DFT results

Crystal; Space group; Case; Method; Remark; Volume [Å³/atom]; expt.
GeSiO4; P63; -3% biaxial strain in the (0001) plane; PBE; -; 16; -
orthorhombic KNaGeAs2; Ima2, no. 46; biaxially strained by -0.5% in the (001) plane; PBE; -; 29; -
tetragonal GeWO5; I4mm, no. 107; -; PW91; -; 17; -
tetragonal Ti2MoN3; I4/mmm, no. 139; at p = 16 GPa; PBEsol; -; 9; -
VTiSi4; F222; -; PBE; -; 13; -
PbNbO3; Pm-3m; -; PBEsol; -; 13; -
monoclinic In3BP4; Pm, no. 6; -; PBE; -; 22; -
InGa4AlP6; Cm; +1% biaxial strain in the (100) plane; PBEsol; -; 21; -
Hg4SSe2Te; Cm; -; PET-OMAD-S (machine-learned potential); -; 29; -
In3Sc3B2N8; P3m1; -; PBE; -; 13; -
Ag2Hg2Cl3Br; Pmm2; -; MACE-MPA-0 (machine-learned potential); doubtful: it relaxed to a cell whose proportions differ from the given one's by over 8%; 29; -
tetragonal LiScRu2O6; I-42m, no. 121; -; SevenNet-l3i5 (machine-learned potential); -; 11; -
HfC; P63/mmc; -; PET-OMAD-S (machine-learned potential); -; 15; -
TiWAl6; C2/m; +1.5% uniaxial strain along [010]; PBEsol; -; 15; -
L10 NiCu; P4/mmm; -0.5% uniaxial strain along [110]; PBEsol; -; 11; -
InGaAsSb; R3m; +1.5% biaxial strain in the (0001) plane; PBE; -; 31; -
Zn2SSe; P3m1; +3% biaxial strain in the (0001) plane; PBEsol; -; 22; -
CaO2; I4/mmm; -; PET-OMat-S (machine-learned potential); -; 13; -
Ni2AuSn; Fm-3m; -; PBEsol; -; 14; -
CaCuOS; Pmmm; -; LDA; -; 15; -
monoclinic Cd2STe; Cm, no. 8; biaxially strained by +1% in the (010) plane; PBEsol; -; 29; -
YScInN3; C2/m; C2/m order with 57% unlike pairs; r2SCAN; -; 13; -
body-centered cubic Ag; -; -; PBE; -; 18; Ag (Fm-3m): volume 17.05 Å³/atom (293 K, diffraction)
orthorhombic ZrNb7N8; Pmmm, no. 47; -; PBEsol; -; 11; -
Ba2ZrTiO6; Pmm2; -3% biaxial strain in the (001) plane; SevenNet-0+D3(BJ) (machine-learned potential); -; 14; -
orthorhombic SiSn; Imm2, no. 44; uniaxial [100] strain of -1%; GFN1-xTB (tight binding); -; 27; -
monoclinic MgMnTe2; Cm, no. 8; -; PBEsol; -; 31; -
rhombohedral Hf3N2; R3m, no. 160; biaxially strained by -0.75% in the (0001) plane; MACE-MPA-0 (machine-learned potential); -; 14; -
cubic Mg3CdO4; Pm-3m, no. 221; -; MACE-MPA-0+D3(BJ) (machine-learned potential); -; 11; -
InGa2As3; Imm2; +4.5% uniaxial strain along [001]; PBEsol; -; 25; -
rhombohedral Sc4InN5; R-3m, no. 166; uniaxial [11-20] strain of +1%; PET-OMAD-S (machine-learned potential); -; 11; -
tetragonal SrCoCO2; P4/mmm, no. 123; -; PBE; -; 12; -